compound & symmetry & case & measured & functional & calculated bandgap [eV] \\
\hline
Li$_2$SO$_4$·H$_2$O & P2$_1$ & - & - & rev-vdW-DF2 & 5.68 \\
TlPbI$_3$ (thallium lead triiodide) & Cmcm & - & band gap 2.3 eV (indirect) & rev-vdW-DF2 & 2.02 \\
CaNb2O6 & Pbcn & on the r2SCAN structure & - & G0W0 from PBE & 5.69 \\
hexagonal La2O3 & P-3m1 & - & band gap 5.4 eV (single crystal, optical absorption edge) & r2SCAN0 & 6.27 \\
K$_3$B$_6$O$_{10}$Br & R3m & using the r²SCAN-relaxed structure & - & G0W0 from HSE06 & 8.88 \\
antifluorite disodium telluride & - & - & - & DFT-HSE06 & 2.84 \\
orthorhombic gadolinium scandium oxide & - & using the r²SCAN-relaxed structure & - & r2SCANh & 5.83 \\
monoclinic CuMnO$_2$ & - & - & - & B3LYP & 2.54 \\
B6O & R-3m & - & - & DFT-HSE06 & 2.84 \\
Cd$_2$SiO$_4$ (cadmium orthosilicate) & Fddd & - & - & revTPSS & 1.60 \\
VCl3 & R-3 & - & VCl3 (R-3): band gap 2.08 eV (film, 1 layer, 4.3 K, scanning tunnelling spectroscopy) & DFT-HSE06 & 2.56 \\
AlO(OH) (aluminum oxide hydroxide) & Pmn2$_1$ & - & - & B3LYP & 7.94 \\